Simulation summary

1. AlCdSr (Imma), wavelength: 300, thickness: 10: PBE, from the optical spectrum Drude plasma frequency 4.80 eV
2. HfMo2 (Fd-3m): PBEsol with the coupling to phonons linear specific heat coefficient 4.54 mJ/(mol K²)
3. Ti5MgK2O12 (Amm2): DFT (r2SCAN) cell volume per atom 13.4 Å3/atom
4. VCuRb2S4 (Fddd): r2SCAN+rVV10 net magnetic moment μ 0.00 Bohr magnetons per atom
5. SnGaBa (P3m1): r2SCAN+rVV10 net magnetic moment μ 0.00 Bohr magnetons per atom
6. Hg3SCNCl2 (I4/mmm): DFT (r2SCAN) density ρ 6.18 g/cc, E_hull (compound itself excluded from the hull) 168 meV/atom, cohesive energy (E_coh) 2.67 eV atom⁻¹
7. Pd2Y2Li (P4/mbm): a learned potential, at 300 K with vibrations, on a structure that the potential relaxed and DFT didn't finite-temperature volume V at 300 K (MLIP, vibrations included) 21.79 Å3/atom
8. monoclinic HfO2: hybrid DFT (HSE06) theoretical electronic band gap 5.71 eV [experiment: band gap 5.54 eV (monoclinic, single crystal, optical measurement quoted from earlier work)]
9. V2O5 (Imm2): DFT (r2SCAN) cell volume per atom 12.8 Å3/atom [experiment: V2O5 (Pmmn): volume 12.65 Å³/atom (diffraction)]
10. Ba2SbI (R-3m): hybrid DFT (HSE06) theoretical minimum direct band gap 1.60 eV
11. Li8As2Te (Immm): G0W0 with spin-orbit coupling theoretical electronic band gap 2.30 eV
12. Li3P (P6/mmm): DFT (r2SCAN) E_form -0.69 eV atom⁻¹
13. WNbCsO6 (Ima2), NM calculation: DFT (r2SCAN) cell volume per atom 15.7 Å3/atom
14. CuAlS2O8 (C2/m): DFT (r2SCAN) density ρ 3.13 g/cc, E_hull (compound itself excluded from the hull) 44 meV/atom, cohesive energy (E_coh) 4.70 eV atom⁻¹
15. SnInCu4Mn2 (R-3m): DFT (r2SCAN) net magnetic moment μ 1.01 Bohr magnetons per atom
16. Th2HgN2 (I4/mmm): DFT (PBE) net magnetic moment μ 0.00 Bohr magnetons per atom
17. BiBr3 (C2/m): r2SCAN+rVV10, averaged at 300 K average hole effective mass 2.05 mₑ
18. CuCsO (Cmcm): hybrid DFT (HSE06) theoretical electronic band gap 2.38 eV
19. orthorhombic perovskite CeBaO3 (Pnma): hybrid DFT (HSE06) theoretical electronic band gap 4.13 eV [experiment: band gap 3.2 eV (perovskite)]
20. β-TiLi2O3: DFT (r2SCAN) (remark: with a line 83% as strong at 307 cm⁻¹) position of the strongest Raman peak between 120 and 400 cm⁻¹ 352 cm⁻¹
21. BeLi6GeSi (P-6m2): DFT (r2SCAN) cell volume per atom 13.5 Å3/atom
22. Na5RbAs2 (P4/mmm), temperature: 300: PET-OMAD, anharmonic (SCPH), static frequency at 300 K (on a structure that the potential relaxed and DFT didn't) static frequency of the lowest Γ-point optical phonon at 300 K from SCPH with a machine-learned potential 24 cm⁻¹
23. Sn3NBr3 (P-6): r2SCAN+rVV10 theoretical electronic band gap 2.42 eV
24. Si2CN2H2 (Cmc21): DFT (r2SCAN) E_form -0.74 eV atom⁻¹